## AlMg2NaSe4 in I-42m, (1 0 0) surface plane, 6.3 Å slab
r2SCAN meta-GGA results
surface energy per unit area: 0.63 J/m^2

## CuMg5Rh in C2/m
GGA-PBEsol results
lattice parameter a: 6.408 Å
unit-cell edge length b: 6.389 Å
unit-cell parameter c: 6.407 Å
ρ: 3.646 g cm⁻³
avg. NN distance rNN: 2.727 Å
average distance between Cu and its 12 nearest neighbours: 2.991 Å

## Ir5Ru7 in P3m1, Pd dopant on a Ru site (site 3 of 7), 14.3% Pd substitution
r2SCAN meta-GGA results
lattice parameter a: 2.721 Å
unit-cell parameter c: 26.06 Å
⟨dNN⟩ (dopant site, 12-fold coordination): 2.743 Å
change in average atomic volume: 0.867 %

## B2Mn2Zr in I4/mmm
SevenNet-0 (machine-learned potential) results
elastic constant C44: 102.6 GPa
Voigt-Reuss-Hill Poisson ratio ν_VRH: 0.365

## TiGe in Cmcm, (001) surface, 9.2 Å film
vdW-DF2 results
E_vac − EF: 3.94 eV

## InSn5GaBi in P4/mmm
MACE-MPA-0 (machine-learned potential) results
remark: doubtful: it relaxed to a cell whose proportions differ from the given one's by over 8%
E_form: 0.05 eV per atom

## S2Te2Y3 in C2/m, (0 0 1) surface plane, 21.5 Å slab
r²SCAN+rVV10 results
surface energy per unit area: 0.54 J/m^2

## As2CuIn3Te2 in P-4m2, Mn dopant on a Cu site, 1 in every 4 substituted
r2SCAN meta-GGA results
remark: doubtful
energy of substitution: -0.35 eV

## 2H-molybdenum disulfide
r²SCAN+D3(BJ) results
lattice parameter a: 3.169 Å
unit-cell parameter c: 12.34 Å
expt.: a = 3.16 Å (300 K)

## MgLa2Ge2 in P4/mbm, neutral Ge-on-Mg antisite, 30-atom cell, from the pure elements
DFT-LDA results
remark: doubtful: it includes the strain energy of another functional's geometry
E_f: 0.43 eV

## GdCr2Si2 in I4/mmm
rev-vdW-DF2+U results
DOS within ~0.2 eV of EF: 0.925 states/eV per atom
spin polarization ratio near the Fermi energy: 42.84 %
highest spin moment of any atom: 6.894 μB

## DyTlSe2 in R-3m, (11-20) surface, 4.1 Å film
GGA-PBEsol results
electron affinity: 5.02 eV

## rubidium hexachlorozirconate in I4/m
r2SCAN meta-GGA results
volume per atom: 29.7 A^3/atom
expt.: Rb2ZrCl6 (Fm-3m): volume 29.29 Å³/atom (diffraction)

## CePd2Si2, (100)-cut slab, approximately 8 Å thick, with Ca on the outermost Ce sites
GGA-PBEsol results
net spin moment: 0.02 Bohr magnetons per atom

## C2CuF6O6S2 in P-1, ultrathin sheet, 1 monolayer
rVV10 results
direction-averaged hole mass mh (harmonic mean): 2.705 m₀
highest spin moment of any atom: 0.679 μB

## Au5PtZn2 in R3m, middle dopant–dopant configuration
r²SCAN+SOC results
remark: doubtful
DOS within ~0.4 eV of EF: 0.333 states/eV per atom